Calculated properties

At the PBE level, YNbO4 in P-4m2 (at 8 GPa) shows a volume of 11.2 Å³ per atom. Experiment gives YNbO4 (C2/c) at ambient pressure a volume of 12.36 Å³/atom (diffraction).
According to PBE, TaSi5C5Sn in P3 (+3% uniaxial strain along [11-20]) has a volume of 12.6 Å³ per atom.